crystal & symmetry & case & functional & remark & result & measured \\
\hline
C2N2Te3 & Pnma & - & rev-vdW-DF2 & doubtful & hole mass (harmonic mean over directions) 0.818 m_e & - \\
AgSnSb & P3m1, no. 156 & (0001) plane strained biaxially by -0.5% & PBEsol & - & density of states within about 0.2 eV of the Fermi level 0.440 states/eV per atom; mean Fermi velocity 9.882 10⁵ m/s; energy relative to the unstrained cell 0.072 meV/atom; mean in-plane stress, positive in tension -0.083 GPa & - \\
Mn3Pt4Ni & Cmmm, no. 65 & - & PBEsol & - & energy of formation -0.3 eV per atom & - \\
CuCo5 & Cmmm, no. 65 & (100) plane strained biaxially by +1.5% & HSE06 & - & net moment 1.6 μB per atom & - \\
La4Al2O & I4/mmm & - & HSE06 & - & computed band gap 0.0 eV & - \\
MgMnSi & P4/nmm, no. 129 & - & PBEsol+SOC & - & density of states within about 0.2 eV of the Fermi level 0.554 states/eV per atom; largest spin moment on one atom 1.997 μB; largest orbital moment on one atom, in size 0.024 μB & - \\
AgAlSiS4 & I-4 & - & HSE06 & - & lattice constant a 5.748 Å; lattice constant c 9.428 Å; density 3.104 g/cm³; mean distance to the nearest neighbour 2.209 Å & - \\
Pb8S5Se3 & C2/m & C2/m order with 38% unlike pairs & PBEsol & - & computed smallest direct gap 0.174 eV & - \\
Mg4S2SeTe & P3m1 & -1% biaxial strain in the (0001) plane & HSE06@PBE & - & computed smallest direct gap 2.150 eV & - \\
RbVOBr4 & C2 & - & r²SCAN+D3(BJ) & - & density 4.032 g/cm³; mean distance to the nearest neighbour 2.334 Å; β of the conventional cell 108.8 ° & - \\
SrFeSn2Ge & I4mm & - & PBEsol & - & volume 22 Å³ per atom & - \\
thortveitite (Sc2Si2O7) & C2/m, no. 12 & - & HSE06 & - & density 3.391 g/cm³; mean distance to the nearest neighbour 1.707 Å; lattice constant a 6.494 Å; lattice constant b 8.513 Å; lattice constant c 4.688 Å; β of the conventional cell 102.8 ° & density 3.39 g/cm³, a = 6.505, b = 8.501, c = 4.68 Å (295 K, powder X-ray diffraction, on the paper's own axes) \\
Sc2MnNi & P4/mmm, no. 123 & - & LDA & doubtful & energy of formation -0.2 eV per atom & - \\
Hf2ZrGe2 & P4/mbm & - & SG4 & - & density of states within about 0.2 eV of the Fermi level 0.714 states/eV per atom & - \\
TiNi3SiGe & P-6m2, no. 187 & - & PET-MAD-S 1.6 (machine-learned potential) & - & volume 12 Å³ per atom & - \\
Sr2PtAuGa12 & I4/mmm, no. 139 & (100) plane strained biaxially by +3% & HISS & - & volume 20 Å³ per atom & - \\
Sr5Ba & P4/mmm, no. 123 & keeping the Sr5Ca lattice & PBEsol & - & elastic constant C33 18.73 GPa; elastic constant C44 15.36 GPa; Poisson's ratio (Hill average) 0.274 & - \\
K2TeBrCl5 & I4mm, no. 107 & -1.2% uniaxial deformation along [100] & HSE06 & - & volume 31 Å³ per atom & - \\
Ti2W7 & P-3m1 & +1.2% uniaxial strain along [1-100] & EAM (force field) & - & volume 16 Å³ per atom & - \\
C3H5N9 & P-1, no. 2 & biaxially strained by +3% in the (001) plane, cell otherwise fixed & GW (G₀W₀@HSE06) & - & computed band gap 7.0 eV & - \\
PbNbO3 & Pm-3m & on the lattice of PbTiO3 & HSE06 & - & computed band gap 0.0 eV & - \\
CoPtNi3Al3 & Amm2, no. 38 & - & PBEsol & - & volume 12 Å³ per atom & - \\
MgMn3SSe3 & P3m1, no. 156 & - & PBEsol & - & elastic constant C44 11.28 GPa; largest spin moment on one atom 4.360 μB; Poisson's ratio (Hill average) 0.391; longitudinal speed of sound in a polycrystal 4.218 km/s; transverse speed of sound in a polycrystal 1.788 km/s; elastic Debye temperature 208.0 K & - \\
K2AgAuSe2 & C2/m, no. 12 & - & PBEsol & - & hole mass (harmonic mean over directions) 0.743 m_e; shear modulus (Hill average) 8.18 GPa; Young's modulus (Hill average) 20.96 GPa; Poisson's ratio (Hill average) 0.281; longitudinal speed of sound in a polycrystal 2.269 km/s & - \\